Within r²SCAN+rVV10, Sb4 Se8 Si1 (F-43m, #216) is found to have a mean atomic volume of 28.8 Å³ per atom.
Within PBEsol+DMFT at 600 K with a fixed double counting, ordered Zr₀.₅Ti₁.₅As (I4mm, #107) is found to have a magnetic-ion share of the DMFT DOS at the gap edge where that share is smaller (0 if gapless or if a wide band sets the gap) of 0.00 %.
Within r²SCAN, Rh2NiSn (Fm-3m) is found to have a mean atomic volume of 14.5 Å³ per atom. Experiment gives it a volume of 14.44 Å³/atom (diffraction).
The (10-13) surface of Bi4SnTe7 (P-3m1) was studied in r²SCAN+rVV10, where its surface energy σ equals 0.44 J m⁻².
Within r²SCAN+rVV10, Ca4Sb2Te (I-42d) is found to have a ρ_calc of 4.20 g/cm³, an energy relative to the most stable decomposition products of -21 meV atom⁻¹ and a cohesive energy of the solid of 3.86 eV/atom.
B2 Ga1 Ir2 (Cmmm, #65) (non-spin-polarized) was studied in r²SCAN, where its mean atomic volume equals 11.3 Å³ per atom.
The (110) surface of KInSe2 (I-42d) was studied in r²SCAN, where its ionization potential (IP) equals 5.37 eV.
Within DD-RSH-CAM with spin-orbit coupling, chalcopyrite-type ZnGeP₂ is found to have a calculated energy gap of 1.89 eV. Experimentally, it has a band gap of 2.05 eV (experimental pseudodirect gap quoted from Landolt-Börnstein).